{"formula": "BaLa2Co", "sg": "P-3m1", "xc": "HSE06", "theoretical Eg [eV]": 0.00}
{"formula": "PtNbGe", "sg": "P2₁/m, No. 11", "observed": "PtNbGe (Pnma): band gap = 0 eV (metallic, no gap)", "xc": "PBEsol", "theoretical Eg [eV]": 0.00}
{"formula": "WSTe", "sg": "Pmma, No. 51", "case": "2D sheet, 2L", "xc": "HSE12", "theoretical Eg [eV]": 1.80}
{"formula": "Ta₂C", "sg": "P3̄1m, No. 162", "observed": "Ta2C (hexagonal L'3 type, P63/mmc): band gap = 0 eV (a metal, no gap)", "xc": "PBEsol", "theoretical Eg [eV]": 0.00}
{"formula": "HfSb2", "sg": "Pnnm", "xc": "HSE06", "theoretical Eg [eV]": 0.00}
{"formula": "Sn₂Nb₃TaO₁₂", "sg": "P1, No. 1", "xc": "HSE06", "theoretical Eg [eV]": 2.72}
{"formula": "BiGaCsH (112̄0) surface", "sg": "P3m1, No. 156", "case": "film thickness 6.8 Å", "xc": "HISS", "theoretical Eg [eV]": 1.75}
{"formula": "Mo₂WTa₃ (110) surface", "sg": "P4/mmm, No. 123", "case": "film thickness 9.0 Å", "xc": "optB88-vdW", "theoretical Eg [eV]": 0.00}
{"formula": "α-ZrI₂", "case": "2D sheet, 1 ML", "observed": "bulk ZrI2 (α (β-MoTe2 type), P21/m): band gap = 0.1 eV (approximate, electrical)", "xc": "HSE06+D3", "theoretical Eg [eV]": 0.84}
{"formula": "NbHfSeSTe₂", "sg": "P1, No. 1", "xc": "r²SCAN+rVV10", "theoretical Eg [eV]": 0.00}
{"formula": "NiS₂", "sg": "P2₁/c, No. 14", "observed": "NiS2 (Pa-3): band gap = 0.27 eV", "xc": "HSE06", "theoretical Eg [eV]": 1.39}
{"formula": "Ir₂NiV₃", "sg": "C2/m, No. 12", "xc": "r²SCAN", "theoretical Eg [eV]": 0.00}
{"formula": "Cu₂Pt₃Mo", "sg": "P4/mmm, No. 123", "xc": "HSE06", "theoretical Eg [eV]": 0.00}
{"formula": "MgZrN2", "sg": "I41/amd", "case": "(110) surface, 14.1 Å film", "xc": "HSE06", "theoretical Eg [eV]": 1.86}
{"formula": "CdHgZn6Te3Se5", "sg": "Cm", "xc": "HLE17", "theoretical Eg [eV]": 0.98}
{"formula": "Al₃Cu₄W (110) surface", "sg": "P4/mmm, No. 123", "case": "film thickness 5.8 Å", "xc": "HSEsol", "theoretical Eg [eV]": 0.00}